First-principles data

Crystal  Space group  System  Functional  Remark  Result  observed
Ga5P3As2  I-4m2  -  PBE0  -  calculated energy band gap 2.7 eV  GaAs0.4P0.6 (alloy, F-43m): band gap = 2.1 eV (300 K)
monoclinic Ag₂Au  No. 12  -2.25% biaxial strain parallel to (001)  CHGNet 0.3.0 (machine-learned potential)  -  volume 18 Å^3/atom  -
Ti2CoS3  P6322  -  PBEsol+SOC  not the ground state  total magnetic moment per atom 0.5 μB/atom  -
orthorhombic In₅Al₃  No. 38  -  PET-MAD-S 1.6 (machine-learned potential)  -  volume 22 Å^3/atom  -
orthorhombic PdSr₃As₄  No. 71  -1.2% biaxial strain parallel to (001)  DFT (PBEsol)  without LO-TO splitting  highest phonon wavenumber at q = 0 (without LO–TO splitting) 246 cm-1  -
hcp Ar  -  at 8 gigapascals  PET-OMat-S+D3(BJ) (machine-learned potential)  without LO-TO splitting  highest phonon wavenumber at q = 0 (without LO–TO splitting) 198 cm-1  -
trigonal RuW₂Nb₂C₅  No. 156  -  rSCAN  -  volume 11 Å^3/atom  -
cubic YKFr₂Cl₆  No. 225  -  PET-MAD-S 1.6 (machine-learned potential)  -  longitudinal sound speed in the polycrystalline material 2.619 km/s; isotropic aggregate V_S 1.308 km/s; elastic Debye temperature θ_D 132.9 K  -
monoclinic Pb₅S₂Te₃  No. 12  -  DFT (r2SCAN)  doubtful  conduction-band effective mass 0.16 m0  -
body-centered cubic K  -  -2% biaxial strain parallel to (001)  optPBE-vdW  -  density of states within about 0.2 eV of the Fermi energy 0.741 states/eV per atom; Fermi-surface average of v_F 8.254 10⁵ m/s; Drude ħω_p (rms average over x, y and z) 4.237 eV; in-plane Drude plasma frequency 4.234 eV; Drude plasma energy ħω_p along the c axis 4.243 eV; orientationally averaged ρλ figure of merit 21.72 10⁻¹⁶ Ω m²  unstrained K (Im-3m): plasma energy = 3.84 eV (300 K, extrapolated from infrared, Drude fit from infrared), plasma energy = 3.9 eV; unstrained K (bcc, Im-3m): plasma energy = 3.72 eV (optical)
tetragonal HgBeS₂  No. 115  -  vdW-DF3-opt2  -  conduction-band effective mass 0.15 m0  -
orthorhombic Al₂MnNb  No. 44  -  DFT (r2SCAN)  -  maximum zone-centre phonon frequency ω_max of the modelled cell 405.0 cm-1  -